When a Rb_Ba center in ordered Ba0.5Sr0.5Si2 [#10] (on 1 of 4 sublattice sites) is calculated with DFT (PBEsol), the a is 5.225 Å, the b lattice parameter is 3.994 Å, the lattice parameter c is 6.895 Å, the average bond length at the dopant site (6 nearest neighbors) is 3.264 Å and the change in cell volume per atom is 0.701 %.
We ran DFT (PBE) on the cobalt nickel germanide CoNiGe2 [#26] and found that its a is 3.423 Å, its b lattice parameter is 5.944 Å, its lattice parameter c is 5.307 Å, its volumetric mass density is 8.087 g/cm³, its average nearest-neighbor distance ⟨dNN⟩ is 2.344 Å and its shortest interatomic distance d_min is 2.339 Å.
When an O_N center (site 1 of 2) in Ta3CN2 [#8] (on 1 of 12 sublattice sites) is calculated with DFT (PBEsol), the a is 7.683 Å, the b lattice parameter is 2.956 Å, the lattice parameter c is 5.861 Å, the average bond length at the dopant site (6 nearest neighbors) is 2.257 Å and the change in cell volume per atom is 0.097 %.
When YBa2Cu3O7 [Pmmm] is calculated with r2SCAN meta-GGA, the a is 3.813 Å, the b lattice parameter is 3.883 Å and the lattice parameter c is 11.63 Å. As measured, it has a = 3.816, b = 3.882, c = 11.655 Å (diffraction, on the paper's own axes).
We ran DFT (PBE) on Cu substituting for Pt in TiPtSi [F-43m] (1 in 8) and found that its a is 5.873 Å, its average bond length at the dopant site (8 nearest neighbors) is 2.500 Å and its change in cell volume per atom is -1.127 %.
We ran DFT (PBEsol) on orthorhombic NiGe and found that its a is 5.320 Å, its b lattice parameter is 3.442 Å, its lattice parameter c is 5.734 Å, its volumetric mass density is 8.308 g/cm³, its average nearest-neighbor distance ⟨dNN⟩ is 2.324 Å and its shortest interatomic distance d_min is 2.324 Å. As measured, it has a = 5.381, b = 3.428, c = 5.811 Å (diffraction, on the paper's own axes).
When a P_O center in In2CO [#160] (on 1 of 7 sublattice sites) is calculated with DFT (PBE), the a is 3.685 Å, the lattice parameter c is 18.00 Å, the average bond length at the dopant site (4 nearest neighbors) is 2.520 Å and the change in cell volume per atom is 3.025 %.
We ran PBE+D3(BJ) on a Ga_Al center in AlBNP [#156] (on 1 of 9 sublattice sites) and found that its a is 3.166 Å, its lattice parameter c is 6.488 Å, its average bond length at the dopant site (3 nearest neighbors) is 1.871 Å and its change in cell volume per atom is 0.588 %.